compound & space group & functional & volume [Å³ per atom] & experimental value \\
\hline
MgZnTeS & P3m1 & HSE06 hybrid DFT & 26 & - \\
CoGa14AlO24 & P1 & r2SCAN meta-GGA & 10 & - \\
PbZr$_{2}$O$_{2}$ & I4/mmm & r2SCAN meta-GGA & 16 & - \\
type-I clathrate Ge$_{19}$Sb$_{4}$I$_{4}$ & - & HSEsol & 23 & - \\
Sr4CaCl10 & R-3m & HSE06 hybrid DFT & 28 & - \\
Ba7W16SbO48 & P1 & r2SCAN+U & 16 & - \\
Ba$_{3}$Lu$_{4}$O$_{9}$ & R3 & r2SCAN meta-GGA & 16 & volume = 16.24 Å³/atom (diffraction) \\
SrIn$_{2}$As$_{2}$ & P6$_{3}$/mmc & HSE06 hybrid DFT & 28 & - \\
Co47Ga16Sb & Fmm2 & r2SCAN meta-GGA & 12 & - \\
hafnium tritelluride & P2$_{1}$/m & rev-vdW-DF2 & 29 & - \\
Sc$_{2}$V$_{3}$O$_{8}$ & C2/m & HSE06 hybrid DFT & 11 & - \\
Sr$_{24}$Ti$_{7}$SnO$_{40}$ & I-4m2 & r2SCANh & 15 & - \\
Cu3Au-type PtCu$_{3}$ & - & r2SCAN meta-GGA & 12 & - \\
Na2MgPb & P63/mmc & optB86b-vdW & 29 & volume = 28.75 Å³/atom (293 K, diffraction) \\
Ca$_{2}$Ta$_{8}$O$_{11}$ & I4/mmm & r2SCAN meta-GGA & 13 & - \\
BiIn$_{2}$Se$_{4}$I & Pnma & r2SCAN+rVV10 & 30 & - \\
Ca$_{3}$Hg & Pnma & r2SCAN meta-GGA & 35 & - \\
Li$_{2}$Fe$_{2}$W$_{3}$O$_{12}$ & Pbcn & r2SCAN meta-GGA & 15 & - \\
cubic magnesium fluorozirconate & - & r2SCAN0 & 16 & - \\
Mg$_{8}$Mn$_{3}$O$_{11}$ & R-3m & r2SCAN+U & 10 & - \\
NiPdSn2 & P21/m & r2SCAN meta-GGA & 18 & - \\
Li$_{2}$Mn$_{3}$I$_{8}$ & R-3m & r2SCAN+rVV10 & 33 & - \\
Bi$_{3}$TaO$_{7}$ & C222$_{1}$ & r2SCAN+rVV10 & 15 & - \\
ScRuAl & P-6m2 & r2SCAN meta-GGA & 17 & - \\
cubic sodium tetraselenophosphate & I-43m & r2SCAN meta-GGA & 24 & - \\
Cd$_{2}$Si$_{2}$As$_{3}$P & C2 & HSE06 hybrid DFT & 23 & - \\
Mg$_{2}$CdSe$_{3}$ & Cc & r2SCAN+rVV10 & 27 & - \\
Pd$_{3}$Al$_{2}$ & I4/mmm & r2SCAN meta-GGA & 14 & - \\
ScAl$_{2}$B$_{6}$ & Pbam & r2SCAN meta-GGA & 9 & - \\
Zr$_{5}$BN$_{4}$ & C2/m & r2SCAN meta-GGA & 13 & - \\
CaPd$_{2}$As$_{2}$ & I4/mmm & r2SCAN meta-GGA & 19 & - \\
Sr$_{3}$Sb$_{2}$O & Cmcm & r2SCAN+rVV10 & 29 & - \\